| crystal | symmetry | functional | result | expt. |
|---|---|---|---|---|
| triclinic NbCrPt14 | P-1 | HSE06 | net magnetic moment μ 0.15 μB per atom | - |
| ThFe4P12 | Im-3 | r2SCAN | a-axis length 7.781 angstrom | a = 7.8 Å (diffraction) |
| Sr3Ni | P6322 | SevenNet-l3i5 (machine-learned potential) | bulk elastic modulus 17 GPa | - |
| tetragonal MgSc2Hf | P4/mmm | HSE06 | N(E) within ~0.4 eV of EF 0.719 states/eV per atom | - |